Calculated properties

ZrSr6O8 in Fm-3m (under an applied pressure of 4 GPa) was studied in DFT-PBEsol, where its cell volume per atom equals 16 Å3/atom.
Hg2Te2SeS3 in Cm was studied in HLE16, where its average electron effective mass equals 0.52 m₀.
BiFeLa3 in R3m (biaxial ε_∥ = +1%, (0001) plane) was studied in DFT-HSE06, where its cell volume per atom equals 30 Å3/atom.
TaMnIrAl in F-43m was studied in HISS, where its calculated bandgap equals 1.3 eV.
Within HSE12s, Al2CuNi2 in P3m1 is found to have a cell volume per atom of 13 Å3/atom.
Within TM, Au3MgB in Amm2 is found to have a DOS within ~0.2 eV of E_F of 0.344 states/eV per atom.
Within rVV10, In2La2Se5S in Cm is found to have a bulk modulus B_0 of 38 GPa.
In4AsPBi2 in I-4 (ε_biax = +1.5% in the (001) plane, all other strains zero) was studied in DFT-PBEsol, where its calculated bandgap equals 0.0 eV.
Within MACE-MPA-0 (machine-learned potential), Pb4Rb3CsBr12 in Pm is found to have a bulk modulus B_0 of 11 GPa.
Within TASK, ZnAg2SiS2Se2 in C2 is found to have a calculated bandgap of 2.1 eV.
Within WC, Al3AsSb2 in I-4m2 is found to have a calculated bandgap of 0.9 eV.
SnZrYC in P-6m2 (fixed ScZrSnC cell) was studied in DFT-PBEsol, where its DOS within ~0.2 eV of E_F equals 0.280 states/eV per atom.
Within DFT-r2SCAN, Mg3PCl3 in Pm is found to have a calculated bandgap of 2.5 eV.
Cd6Si2N in Fm-3m was studied in DFT (LDA), where its calculated bandgap equals 0.0 eV.
Experimentally, SnO2 (P42/mnm) has a volume of 11.92 Å³/atom (diffraction). Within vdW-DF-cx, SnO2 in P42/nmc is found to have a cell volume per atom of 12 Å3/atom.
InKGe2O6 in C2/c was studied in MACE-MPA-0 (machine-learned potential), where its cell volume per atom equals 14 Å3/atom.